First-principles data

LiGaSiO4 (I212121), at 3 GPa / r²SCAN / volume 10 Å³/atom; vs lab value: LiGaSiO4 (R3) at ambient pressure: volume = 11.64 Å³/atom (diffraction)
NiMgClBr3, nanosheet / GGA-PBEsol / ionization energy 6.2 eV
disilicon dinitride oxide (No. 36), under +1.5% shear between [001] and [100] / HSE06@PBE / calculated band gap 6.4 eV
RuTiBa2O6 (No. 12) / revTPSS (remark: doubtful: it includes the strain energy of another functional's geometry) / formation energy -2.3 eV/atom
VTaO5 (No. 65), at 1.5 GPa / CHGNet 0.3.0 (machine-learned potential) / volume 18 Å³/atom; vs lab value: VTaO5 (Pnma) at ambient pressure: volume = 16.19 Å³/atom (diffraction)
GeSb2Se2Te2 (Imm2) / LDA / lattice constant a 5.776 Å / lattice constant b 5.850 Å / lattice constant c 11.58 Å / density 6.191 g/cm³ / mean distance to the nearest neighbour 2.710 Å
Ta2CuAgO6 (No. 155), under uniaxial strain of -1% in the [0001] direction / GGA-PBEsol / mean transverse strain 0.349 %
AlScLa2O6 (No. 148), under biaxial strain of -1.6% in the (0001) plane / HSEsol / calculated smallest direct gap 6.068 eV
AlIn2Sb2As (No. 156), under biaxial strain of +2.4% in the (0001) plane / GGA-PBEsol / lattice constant a 4.524 Å / lattice constant c 10.63 Å / density 5.069 g/cm³ / mean distance to the nearest neighbour 2.659 Å / shortest distance from Sb to its first shell of neighbours 2.730 Å / longest distance from Sb to its first shell of neighbours 2.814 Å
FeAl3 (No. 221), -3.6% (110) biaxial strain, out-of-plane dimension fixed / PET-OMAD-S (machine-learned potential) / energy relative to the unstrained cell 36.25 meV/atom / mean in-plane stress, positive in tension -13.45 GPa
ordered Sn0.875Si0.125 (No. 215) / LDA / volume 31 Å³/atom
KMgSb (P4/nmm), -1.5% biaxial strain in the (110) plane / LDA / energy relative to the unstrained cell 2.732 meV/atom / mean in-plane stress, positive in tension -0.975 GPa
ordered Zr0.5Ti0.5Cl4 (No. 3) / LDA / mean electron effective mass 4.30 m_e
HfZrSi2O8 (P2) / PBE0 / calculated band gap 6.2 eV
ZnAg2O2 (No. 14), under biaxial strain of -2% in the (100) plane / GGA-PBE / energy relative to the unstrained cell 3.439 meV/atom / mean in-plane stress, positive in tension -1.315 GPa
TiSi (Cmmm) / optB86b-vdW / volume 14 Å³/atom
ordered Na0.5Li0.5NbO3 (No. 146) / HSE03 / calculated band gap 4.4 eV
gallium mononitride / PET-OMAD-S+D3(BJ) (machine-learned potential) / lowest optical phonon at the zone centre (negative if imaginary) 131.1 cm⁻¹
V2Zr2HfN5 (No. 166) / GGA-PBEsol / volume 10 Å³/atom
Sn2SiGe3 (No. 8) / PET-OMat-S (machine-learned potential) / formation energy 0.1 eV/atom
ordered NiS0.5Se0.5 (No. 187), at 1.5 GPa / GGA-PBEsol / lowest optical phonon at the zone centre (negative if imaginary) 101.1 cm⁻¹
ordered Sn0.8Ge0.2S0.6Te0.4 (No. 160) / PET-OMAD-S (machine-learned potential) / volume 25 Å³/atom
zinc monoselenide / GGA-PBE / volume 24 Å³/atom; vs lab value: volume = 22.76 Å³/atom (diffraction)
zinc-blende Si0.5Ge0.5, under biaxial strain of -0.75% in the (001) plane / PET-OMAD-S (machine-learned potential) / volume 21 Å³/atom